First-principles data

NaLiPo (P4/nmm), antimony dopant on a polonium site, substituted fraction x = 1/8 by DD-RSH-CAM => theoretical widest gap near the Fermi level 1.241 eV, theoretical gap between filled and empty levels 0.000 eV
Ca₂TeCl₂ (P3̄m1), selenium dopant on a tellurium site, substituted fraction x = 1/6 by HLE17 (remark: doubtful: the cells may differ in a second way, such as a distortion that only some of them made, so their differences needn't come from the stated change) => theoretical widest gap near the Fermi level 3.014 eV, theoretical gap between filled and empty levels 3.014 eV
ZrSeTe, neutral selenium monovacancy in a sheet, cell size N_atoms = 36 by hybrid DFT (HSE06) => theoretical widest gap near the Fermi level 0.740 eV, theoretical gap between filled and empty levels 0.000 eV
RbLiTe (P4/nmm) by HISS => theoretical widest gap near the Fermi level 3.411 eV, theoretical gap between filled and empty levels 3.411 eV
CsNa₂H₃ (Immm), lead dopant on a sodium site, substituted fraction x = 1/18 by DD-RSH-CAM (remark: doubtful) => theoretical widest gap near the Fermi level 2.667 eV
B-tantala (C2/c) by DSH => theoretical widest gap near the Fermi level 5.529 eV, theoretical gap between filled and empty levels 5.529 eV; vs experimental value: Ta2O5 (orthorhombic): band gap 4.1 eV
YLuO3 (R3c), neutral Lu vacancy, 30-atom cell by DFT (r2SCAN) => theoretical widest gap near the Fermi level 3.802 eV, theoretical gap between filled and empty levels 0.280 eV
Ti₂Si₃C₅ (Imm2), germanium dopant on a carbon site (next to 4 Si), substituted fraction x = 1/25 by r²SCAN+rVV10+SOC => theoretical widest gap near the Fermi level 0.511 eV, theoretical gap between filled and empty levels 0.511 eV
monoclinic ZrO2 (P21/c) by AM05 => theoretical widest gap near the Fermi level 3.608 eV, theoretical gap between filled and empty levels 3.608 eV; vs experimental value: band gap 5.5 eV
Ga6NP2As3 (Pm), C substituting for N, 1 in 4 by hybrid DFT (HSE06) => theoretical widest gap near the Fermi level 0.252 eV, theoretical gap between filled and empty levels 0.000 eV
magnesium orthosilicate (P3̄m1) by TASK => theoretical widest gap near the Fermi level 7.427 eV, theoretical gap between filled and empty levels 7.427 eV; vs experimental value: Mg2SiO4 (forsterite, Pnma): band gap 8.7 eV (300 K, normal-incidence specular reflectance)
bismuth selenobromide, nanosheet by sX-LDA => theoretical widest gap near the Fermi level 1.951 eV, theoretical gap between filled and empty levels 1.951 eV
platinum monosulfide (P4₂/mmc), molybdenum dopant on a platinum site, 12.5% Mo-doped by hybrid DFT (HSE06) => theoretical widest gap near the Fermi level 0.585 eV, theoretical gap between filled and empty levels 0.585 eV, net spin moment of the cell 4 μB, largest spin moment on one atom 2.697 μB; vs experimental value: undoped PtS (P42/mmc): optical gap 0.8 eV (300 K, direct)
gallium antimonide-I, iridium dopant on a gallium site, substituted fraction x = 1/16 by hybrid DFT (HSE06) => theoretical widest gap near the Fermi level 0.247 eV, theoretical gap between filled and empty levels 0.000 eV; vs experimental value: undoped GaSb (zinc blende, F-43m): band gap 0.72 eV (300 K, optical absorption)
HfZrS₂Se₂ (P2₁/m), neutral selenium antisite on the hafnium site, cell size N_atoms = 24 by r²SCANh => theoretical widest gap near the Fermi level 1.570 eV, theoretical gap between filled and empty levels 1.570 eV
Ca4MgSe5 (R-3m), neutral O interstitial, 30-atom cell by BEEF-vdW => theoretical widest gap near the Fermi level 2.219 eV, theoretical gap between filled and empty levels 2.219 eV
PtN2 (Pa-3), Mn substituting for Pt, 1 in 16 by mTASK => theoretical widest gap near the Fermi level 0.458 eV, theoretical gap between filled and empty levels 0.458 eV
Mg₅ZnO₆ (P4̄m2) by hybrid DFT (HSE06) => theoretical widest gap near the Fermi level 4.019 eV, theoretical gap between filled and empty levels 4.019 eV
alpha-germanium monoselenide (Pnma), cobalt dopant on a germanium site, substituted fraction x = 1/16 by DD-PBE0 => theoretical widest gap near the Fermi level 0.838 eV, theoretical gap between filled and empty levels 0.838 eV, net spin moment of the cell 3 μB, largest spin moment on one atom 2.307 μB; vs experimental value: undoped GeSe (Pnma): band gap 1.2 eV (optical)
zinc diarsenide (P2₁/c), boron dopant on a zinc site (site 1 of 2), substituted fraction x = 1/16 by hybrid DFT (HSE06) => theoretical widest gap near the Fermi level 0.865 eV, theoretical gap between filled and empty levels 0.000 eV; vs experimental value: undoped ZnAs2 (P21/c): band gap 1.05 eV (a direct gap, at an unstated temperature, from exciton absorption spectra)
AcScTeO₆ (P312), neutral lithium interstitial defect, cell size N_atoms = 27 by DFT (LDA) => theoretical widest gap near the Fermi level 2.635 eV, theoretical gap between filled and empty levels 0.000 eV
Bi2Si3O9 (P63/m), V substituting for Bi, 1 in 4 by hybrid DFT (HSE06) (remark: doubtful) => theoretical widest gap near the Fermi level 3.183 eV
LiNbO3-type zinc metastannate, beryllium dopant on a tin site, substituted fraction x = 1/8 by hybrid DFT (HSE06) => theoretical widest gap near the Fermi level 2.120 eV, theoretical gap between filled and empty levels 1.090 eV, net spin moment of the cell 2 μB, largest spin moment on one atom 0.462 μB; vs experimental value: undoped ZnSnO3 (R3c): band gap 3.4 eV
lithia (Pnma) by DFT (LDA) => theoretical widest gap near the Fermi level 6.061 eV, theoretical gap between filled and empty levels 6.061 eV; vs experimental value: Li2O (Fm-3m): band gap 8.0 eV (single crystal)
Cd₃HgS₂Se₂ (R3m), indium dopant on a mercury site, substituted fraction x = 1/4 by DFT (r2SCAN) => theoretical widest gap near the Fermi level 0.527 eV, theoretical gap between filled and empty levels 0.000 eV
Na₂Te₃Mo₃O₁₆ (C2), neutral oxygen monovacancy (site 8 of 8), cell size N_atoms = 24 by DFT (r2SCAN) (remark: doubtful) => theoretical widest gap near the Fermi level 1.588 eV; vs experimental value: undoped Na2Te3Mo3O16 (C2): band gap 2.95 eV
MgPtO₃ (R3c), copper dopant on a magnesium site, substituted fraction x = 1/8 by PBEsol+U => theoretical widest gap near the Fermi level 0.498 eV, theoretical gap between filled and empty levels 0.000 eV
Pb₄S₂SeTe (Pm), chlorine dopant on a sulfur site (site 1 of 2), substituted fraction x = 1/8 by rSCAN => theoretical widest gap near the Fermi level 0.430 eV, theoretical gap between filled and empty levels 0.000 eV
KBaVF₆ (P3m1) by hybrid DFT (HSE06) (remark: doubtful) => theoretical widest gap near the Fermi level 3.640 eV
Ag2VAsO6 (P-1), Ge substituting for As, 1 in 4 by DD-RSH-CAM => theoretical widest gap near the Fermi level 2.545 eV, theoretical gap between filled and empty levels 1.365 eV, net spin moment of the cell 1 μB, largest spin moment on one atom 0.318 μB
MgSn₂ZnO₄ (Pm) by DD-r²SCANH => theoretical widest gap near the Fermi level 2.722 eV, theoretical gap between filled and empty levels 2.722 eV
Ca₅MgS₆ (C2/m) by HSEsol => theoretical widest gap near the Fermi level 3.433 eV, theoretical gap between filled and empty levels 3.433 eV